Simulation summary

According to revTPSS, Al<sub>4</sub>HfNbC<sub>5</sub> (R3m) (remark: doubtful: it includes the strain energy of another functional's geometry) has a formation enthalpy of -0.42 eV/atom. According to PBE, PdPt2NiSi2 (R-3m) (remark: doubtful: it includes the strain energy of another functional's geometry) has a formation enthalpy of -0.34 eV/atom. Experiment gives NaSb (P21/c) a formation enthalpy of -64 kJ/mol (298 K, thermochemical tables). At the r²SCAN+D4 level, NaSb (P6<sub>3</sub>/mmc) (started as wurtzite) (remark: doubtful: it includes the strain energy of another functional's geometry) shows a formation enthalpy of 0.30 eV/atom. According to PBE, NiPd<sub>5</sub>Ge<sub>2</sub>Si (Pm) has a formation enthalpy of -0.50 eV/atom. According to MACE-MPA-0 (machine-learned potential), WMo<sub>5</sub>N<sub>6</sub> (C2/m) has a formation enthalpy of -0.36 eV/atom. At the LDA level, SnSi<sub>7</sub> (Cm) shows a formation enthalpy of 0.08 eV/atom. At the PBEsol level, eulytine (Bi<sub>4</sub>Si<sub>3</sub>O<sub>12</sub>) shows a formation enthalpy of -2.04 eV/atom. At the PBE level, Cu2MnPtS4 (I-42m) (remark: doubtful) shows a formation enthalpy of -0.24 eV/atom. At the rSCAN level, Si<sub>3</sub>C<sub>2</sub>Ge (P3m1) (remark: doubtful: it includes the strain energy of another functional's geometry) shows a formation enthalpy of 0.20 eV/atom. Experiment gives LaMnO3 (Pnma) a formation enthalpy of -1425 kJ/mol, or -2.954 eV/atom (298.15 K, experimental standard enthalpy). At the PBEsol level, cubic perovskite LaMnO<sub>3</sub> shows a formation enthalpy of -2.62 eV/atom. At the SevenNet-0 (machine-learned potential) level, Ge<sub>2</sub>InGa<sub>3</sub>S<sub>8</sub> (C222) shows a formation enthalpy of -0.31 eV/atom. According to PBE, LaFe<sub>5</sub>Ga (Pnma) has a formation enthalpy of -0.03 eV/atom. At the LDA level, Mo<sub>2</sub>SSe<sub>3</sub> (P3m1) (remark: doubtful: it includes the strain energy of another functional's geometry) shows a formation enthalpy of -0.82 eV/atom. At the PET-OMAD-S (machine-learned potential) level, GaAlN<sub>2</sub> (F-43m) shows a formation enthalpy of -1.04 eV/atom. At the r2SCAN level, NbMoN<sub>2</sub> (Imm2) shows a formation enthalpy of -0.93 eV/atom. According to PBE, HgZn<sub>5</sub>S<sub>6</sub> (P3m1) has a formation enthalpy of -0.71 eV/atom.